Calculated properties

HfScB$_{4}$ in Immm, no. 71; DFT-LDA; calculated band gap: 0.0 eV
NiAs-type nickel monotelluride in P6$_{3}$/mmc, no. 194, (11$\bar{2}$0)-oriented surface, t$_{film}$ = 4.0 Å; DFT (PBE); calculated band gap: 0.0 eV
Ge2SnN4 in P21/m; DFT (PBEsol); calculated band gap: 0.9 eV
SnGe$_{2}$Si$_{5}$C$_{4}$ in Pm, no. 6; DFT (r2SCAN); calculated band gap: 0.0 eV
SrLi$_{3}$ in Fm$\bar{3}$m, no. 225; DFT (PBE); calculated band gap: 0.0 eV
trigonal tellurium in P3$_{1}$21, no. 152, (0001)-oriented surface, t$_{film}$ = 18.0 Å; DFT (PBEsol); calculated band gap: 0.0 eV [experiment: bulk Te (P3121): band gap = 0.32 eV (300 K, direct)]
ordered Hf$_{0.25}$Zr$_{0.75}$S$_{2}$ in P1, no. 1; DFT (PBEsol); calculated band gap: 0.8 eV
alpha-tin(II) oxide in P4/nmm, no. 129, 2D form, 1-layer-thick film; vdW-DF-C09; calculated band gap: 3.0 eV [experiment: SnO (P4/nmm): optical gap = 4.2 eV (nanostructure, 1 layer, electron energy-loss onset)]
Al$_{2}$NP in R3m, no. 160, (11$\bar{2}$0)-oriented surface, t$_{film}$ = 5.2 Å; DFT (PBE); calculated band gap: 0.8 eV
palladium (Pd), (110) thin film, roughly 8 Å in thickness, outermost Pd sites occupied by Ag; DFT (PBE); calculated band gap: 0.0 eV
ordered In$_{0.5}$Ga$_{0.5}$P in Pmn2$_{1}$, no. 31, (100)-oriented surface, t$_{film}$ = 6.1 Å; HSE06@PBE; calculated band gap: 1.8 eV [experiment: bulk In0.5Ga0.5P (alloy, F-43m): band gap = 1.9 eV (298 K, direct, random alloy (disordered Ga/In))]
PbMgSSe in R3m, no. 160, (11$\bar{2}$0)-oriented surface, t$_{film}$ = 8.0 Å; DFT (PBEsol); calculated band gap: 1.7 eV
Pb$_{3}$STe$_{2}$ in P$\bar{3}$m1, no. 164, (10$\bar{1}$0)-oriented surface, t$_{film}$ = 15.6 Å; HSE03; calculated band gap: 0.9 eV
ordered GeSe$_{0.5}$Te$_{0.5}$ in P2$_{1}$/m, no. 11; HSE06@PBE; calculated band gap: 0.5 eV
2H-SiC in P63mc; DFT (PBE); calculated band gap: 2.3 eV [experiment: band gap = 3.3 eV (2H, indirect)]
RbSmS$_{2}$ in R$\bar{3}$m, no. 166; DFT (PBEsol); calculated band gap: 0.0 eV
lead sulphite (PbSO$_{3}$) in Pnma, no. 62; B3LYP; calculated band gap: 5.5 eV
W$_{2}$MoSi$_{6}$ in C222, no. 21, (001)-oriented surface, t$_{film}$ = 19.9 Å; HSEsol; calculated band gap: 0.0 eV
tantalum disilicide (TaSi$_{2}$), (0001) thin film, ca. 11 Å thick; DFT (PBEsol); calculated band gap: 0.0 eV
zincospiroffite (Zn$_{2}$Te$_{3}$O$_{8}$), (001)-oriented surface, t$_{film}$ = 5.8 Å; DFT (PBEsol); calculated band gap: 3.3 eV [experiment: bulk Zn2Te3O8 (C2/c): band gap = 3.75 eV (single crystal, optical absorption)]
β-stannous telluride, (001)-oriented surface, t$_{film}$ = 12.6 Å; hybrid DFT (HSE06) (remark: doubtful: the k-points may have missed a band edge, or a crossing of bands); calculated band gap: 1.0 eV [experiment: bulk SnTe (rock salt, Fm-3m): band gap = 0.18 eV]
Zn$_{6}$Te$_{2}$S$_{3}$Se in Pmm2, no. 25; DFT-LDA; calculated band gap: 1.1 eV
rutile MgF2 in P42/mnm, (001) surface, 7.7 Å film; PBE0@PBE; calculated band gap: 8.8 eV [experiment: bulk MgF2 (P42/mnm): band gap = 12.0 eV]
Sn$_{2}$Sb$_{2}$Se$_{5}$ in Cm, no. 8, (010)-oriented surface, t$_{film}$ = 11.8 Å; HSEsol; calculated band gap: 1.5 eV
ordered In$_{0.5}$Al$_{0.5}$Sb in R3m, no. 160, (11$\bar{2}$0)-oriented surface, t$_{film}$ = 11.1 Å; HSE06@PBE; calculated band gap: 1.0 eV
elemental ruthenium (Ru), (0001)-oriented surface, t$_{film}$ = 4.2 Å; DFT (r2SCAN); calculated band gap: 0.0 eV [experiment: bulk Ru (hexagonal, P63/mmc): band gap = 0 eV (a metal, no gap)]
B$_{6}$P$_{5}$N, 2D form; DFT (PBE); calculated band gap: 1.2 eV
InS in P-6m2; DFT-LDA; calculated band gap: 0.5 eV [experiment: InS (β, orthorhombic, Pnnm): band gap = 2.07 eV (indirect)]
La2Ni2I in P-6m2, (11-20) surface, 6.1 Å film; DFT-LDA; calculated band gap: 0.0 eV
SnSi$_{2}$ in I$\bar{4}$m2, no. 119, (100)-oriented surface, hydrogen-terminated film, 8.2 Å thick; PBE0@PBE; calculated band gap: 2.1 eV
MgZnO2 in P3m1, (11-20) surface, 9.8 Å film; BLYP; calculated band gap: 2.2 eV [experiment: MgZnO2 (alloy, P63mc): band gap = 4.5 eV (film)]
wolframite-type scandium orthotantalate, (001)-oriented surface, t$_{film}$ = 10.3 Å; RPBE; calculated band gap: 3.3 eV